First-principles data

## Nb3W4 (Cm)
PET-OMat-S (machine-learned potential) results
remark: without LO-TO splitting
highest optical phonon frequency at Γ: 236 1/cm

## B2 RuAl (Pm-3m)
DFT-LDA results
remark: without LO-TO splitting
highest optical phonon frequency at Γ: 326 1/cm

## Ni9Al2Ge (P4/mmm)
SevenNet-l3i5 (machine-learned potential) results
remark: without LO-TO splitting
highest optical phonon frequency at Γ: 313 1/cm

## NiAs-type BaO (P6_3/mmc)
GGA-PBEsol results
remark: without LO-TO splitting
highest optical phonon frequency at Γ: 427 1/cm
lab value: BaO (Fm-3m): highest zone-centre phonon 146 cm⁻¹ (infrared TO mode)

## Ga1 Ge1 O7 Sc1 Si1 (P1), -2% biaxial strain in the (001) plane
r²SCAN results
remark: without LO-TO splitting
highest optical phonon frequency at Γ: 1071 1/cm

## NbMoN2 (P-3m1)
PET-OMat-S (machine-learned potential) results
remark: without LO-TO splitting
highest optical phonon frequency at Γ: 506 1/cm

## SbAl2P3 (P3m1)
PET-MAD-S 1.6 (machine-learned potential) results
remark: without LO-TO splitting
highest optical phonon frequency at Γ: 459 1/cm

## Al2 As1 Sb1 (R3m)
GGA-PBE results
remark: without LO-TO splitting
highest optical phonon frequency at Γ: 347 1/cm